α-Ti in P63/mmc | DFT-PBEsol | V/N 16.7 A^3/atom; vs observed: volume = 17.64 Å³/atom (diffraction)
InLiS in C2/m, No. 12 | MACE-MPA-0 (machine-learned potential) | lowest optical phonon frequency at Γ (imaginary shown as negative) -160.8 1/cm
YSc₄BN₆ in P4mm, No. 99 | MACE-MPA-0 (machine-learned potential) | formation energy from the elements -1.30 eV atom⁻¹
Cd3ZnS3Se in R3m, +0.8% biaxial strain in the (10-10) plane | DFT-HSE06 | computed smallest direct gap 2.105 eV
AgCu₃Ni₂Sn₂ in R3m, No. 160 | PET-OMat-S (machine-learned potential) | lowest optical phonon frequency at Γ (imaginary shown as negative) 36.61 1/cm
rocksalt cadmium telluride in Fm3̄m, No. 225, [110] axis strained by -2.25%, remaining dimensions unchanged | DFT-r2SCAN | density of states within about 0.2 eV of the Fermi energy 0.332 states/eV per atom | mean Fermi speed 5.217 10⁵ m/s | ΔE vs. the undeformed cell 4.189 meV per atom | axial stress under uniaxial loading (tensile positive) -1.966 GPa
LaIrPb₃ in I4mm, No. 107 | DFT-PBEsol | lowest optical phonon frequency at Γ (imaginary shown as negative) 39.76 1/cm
BaSrZrHfO₆ in Pmmm, No. 47, at 7.5 GPa | DFT (LDA) | computed smallest direct gap 3.529 eV
MgZnO₂ in P3m1, No. 156 | DFT-PBEsol (remark: doubtful: it includes the strain energy of another functional's geometry) | ΔE relative to P4̄m2 -13.70 meV per atom
Cd₃Y₂Al₃ in P6̄m2, No. 187 | DFT-PBEsol | V/N 23.5 A^3/atom
Ga₂SeS in P6̄m2, No. 187, -1% isotropic strain within the (0001) plane | HSE06@PBE | computed smallest direct gap 2.094 eV
IrPt₂ in Immm, No. 71, biaxially strained by +3% in the (001) plane, cell otherwise fixed | DFT-PBE | average nearest-neighbor distance 2.762 angstrom | smallest first-neighbour distance of iridium 2.791 angstrom | longest Ir bond length in the first coordination shell 2.883 angstrom
Sr₂H₂ClBr in P4mm, No. 99, at 16 GPa | PET-OMAD-S (machine-learned potential) | V/N 15.5 A^3/atom
TiSiC2 in P3m1 | DFT (LDA) | CBM effective mass 0.45 m₀
BiSbSe₃, sheet | DFT-PBE | computed smallest direct gap 1.073 eV
Cu4CoNiSn2 in Amm2 | TPSS | density of states within about 0.2 eV of the Fermi energy 0.560 states/eV per atom
Sn₆SeTe₅ in P2/m, No. 10 | DFT-PBEsol | formation energy from the elements -0.31 eV atom⁻¹
alpha-Zr in P63/mmc | CHGNet 0.3.0 (machine-learned potential) | lowest optical phonon frequency at Γ (imaginary shown as negative) 41.40 1/cm
AlIn3O6 in R3 | DFT-PBEsol | computed smallest direct gap 1.825 eV
indium monoselenide (InSe) in R3m, No. 160 | PBE+D3 | V/N 30.0 A^3/atom
lithium bismuthate (LiBiO₃) in R3c, No. 161, lattice parameters set to LiNbO₃ values | DFT (LDA) (remark: without LO-TO splitting) | highest optical phonon frequency at Γ 649 1/cm
CaPb₃ in Pm3̄m, No. 221 | DFT-r2SCAN (remark: doubtful) | density of states within about 0.2 eV of the Fermi energy 0.481 states/eV per atom | mean Fermi speed 4.928 10⁵ m/s
Zr₂SnSiO₈ in I4̄m2, No. 119, +1% isotropic strain within the (001) plane | DFT-PBE | V/N 12.6 A^3/atom
ZrTa₄C₅ in R3̄m, No. 166, -3% isotropic strain within the (0001) plane | LDA (VWN) | density of states within about 0.2 eV of the Fermi energy 0.281 states/eV per atom
WReSe4 in P-6m2, at 3 GPa | optB88-vdW | density of states within about 0.2 eV of the Fermi energy 0.529 states/eV per atom
Ta₂Zr₃C₅ in P6̄m2, No. 187 | DFT-PBEsol | density of states within about 0.2 eV of the Fermi energy 0.551 states/eV per atom
tetragonal barium titanate, uniaxially strained by +2.4% along [001] | DFT-PBE | a-axis length 3.977 angstrom | c 4.329 angstrom | crystallographic density Dx 5.657 g/cm^3 | average nearest-neighbor distance 2.087 angstrom | smallest first-neighbour distance of titanium 1.805 angstrom | longest Ti bond length in the first coordination shell 2.003 angstrom; vs observed: unstrained BaTiO3 (tetragonal perovskite, P4mm): a = 3.996, c = 4.03 Å (polycrystal, XRD); unstrained BaTiO3 (tetragonal, P4mm): density = 6.02 g/cm³ (calculated from crystal structure)
B20 manganese monosilicide in P2₁3, No. 198 | DFT-PBEsol | formation energy from the elements -0.58 eV atom⁻¹; vs observed: formation enthalpy = -58.8 kJ/mol, or -0.305 eV/atom (298 K)
W₂MoReSe₈ in P3m1, No. 156, at 8 GPa | PBE+D3(BJ) | relative volume change -9.799 %
wurtzite aluminum nitride | DFT (LDA) (remark: doubtful) | stiffness matrix element C12 144.4 GPa | stiffness matrix element C13 112.7 GPa; vs observed: C12 = 148.5 GPa (single crystal, 300 K), C13 = 100 GPa
Ge3Si3N8 in C2, +3.6% uniaxial strain along [100] | DFT-PBE | computed smallest direct gap 2.603 eV
WMoO₆ in Pmm2, No. 25, -2% isotropic strain within the (010) plane | HSE06@PBE | computed band gap Eg 1.86 eV